Computed values

PBE+D3(BJ) predicts that orthorhombic MgZnCu (space group Imma) (+1.2% uniaxial strain along [100]) has a density of states within about 0.2 eV of the Fermi level of 0.233 states/eV per atom and a uniaxial stress, positive in tension of 1.971 GPa. PBEsol gives Fe2Ni (space group P-3m1) a volume of 11 Å³ per atom. PBEsol predicts that orthorhombic Ag₂CuSn (space group Pmn2₁) (-3.6% biaxial strain in the (001) plane) has a longest distance from Cu to its first shell of neighbours of 3.096 Å and a strain normal to the (001) plane of 6.078 %. PBE gives monoclinic TaSbO₅ (space group Pm) a formation energy of -2.0 eV per atom. optB88-vdW gives LiMgPtSn (space group F-43m) a formation energy of -0.7 eV per atom. rVV10 predicts that tetragonal B₂NAs (space group P4̄m2) (-1% uniaxial strain along [001]) has a volume of 10 Å³ per atom. PBE predicts that orthorhombic MnB₄ (manganese tetraboride) (space group Pnnm) (spins alternating (001) planes) has a density of states within about 0.4 eV of the Fermi level of 0.197 states/eV per atom, a largest spin moment on one atom of 0.631 μB and an energy relative to the ferromagnetic start of -6.04 meV per Mn atom. PBEsol gives Mg2SiO4 (space group Fd-3m) (-2.4% uniaxial strain along [110]) (remark: without LO-TO splitting) a highest zone-center phonon of 829 cm⁻¹. Experiment gives unstrained Mg2SiO4 (spinel, Fd-3m) a highest zone-centre phonon of 837 cm⁻¹ (powder, micro-Raman). r2SCAN predicts that hexagonal ReB2 (space group P63/mmc) (-2% uniaxial strain along [1-100]) has a density of states within about 0.2 eV of the Fermi level of 0.201 states/eV per atom, an energy relative to the unstrained cell of 7.784 meV/atom and a uniaxial stress, positive in tension of -13.58 GPa. PBE gives orthorhombic Lu₄Ni₁₃C₄ (space group Cmmm) a largest spin moment on one atom of 0.000 μB. PET-MAD-S 1.6 (machine-learned potential) predicts that PbSr3F8 (space group C2/m) has a bulk modulus of 74 GPa. WC predicts that Mn2FeTe3 (space group R32) (-2.25% biaxial strain in the (0001) plane) has a magnetic moment of 1.6 μB per atom.